With LDA, we obtain for GeSn2N4 in P2_1/m (+2% uniaxial strain along [001]) a computed smallest valence-to-conduction band gap at the same k-point of 0.496 eV.

Calculations on SnSiO4 in C2 (+3% uniaxial strain along [001]) with PBEsol yield a computed smallest valence-to-conduction band gap at the same k-point of 2.966 eV.

With HSE06@PBE, we obtain for InGa3B2P6 in P3m1 a computed smallest valence-to-conduction band gap at the same k-point of 0.887 eV.

With HSE03, we obtain for Pb3ZrTi2O9 in Pm (+2.25% biaxial strain in the (001) plane) a computed smallest valence-to-conduction band gap at the same k-point of 3.305 eV.

With GW (G0W0@PBE), we obtain for galena (lead monosulfide) a computed smallest valence-to-conduction band gap at the same k-point of 0.603 eV. When it is measured, the smallest direct gap is 0.41 eV (rocksalt, 300 K, direct).

Calculations on AgBiS2 (silver bismuth sulphide) in R-3m with PW91 yield a computed smallest valence-to-conduction band gap at the same k-point of 1.183 eV.

Calculations on Al2BN3 in P3m1 (at 2 GPa) with mBJ yield a computed smallest valence-to-conduction band gap at the same k-point of 5.588 eV.

Calculations on diamond (carbon) with B3LYP yield a computed smallest valence-to-conduction band gap at the same k-point of 7.583 eV. As measured, it has a smallest direct gap of 7.12 eV (diamond, onset of direct absorption, natural diamond, optical absorption).

Calculations on ordered Cd0.25Zn0.75S in P3m1 (+1.2% uniaxial strain along [1-100]) with HSE06@PBE yield a computed smallest valence-to-conduction band gap at the same k-point of 2.658 eV. Experiment gives Cd0.25Zn0.75S (alloy, P63mc) a band gap of 3.2 eV (film, optical absorption).

With PBE, we obtain for Zr3Ti2O10 in I4/mmm (at 3 GPa) a computed smallest valence-to-conduction band gap at the same k-point of 1.473 eV.

With LDA, we obtain for Sc2GaN3 in C2/m a computed smallest valence-to-conduction band gap at the same k-point of 1.045 eV.

With HSE06@PBE, we obtain for Zn2SnGeO6 in R3 (+2% biaxial strain in the (0001) plane, other dimensions held) a computed smallest valence-to-conduction band gap at the same k-point of 3.150 eV.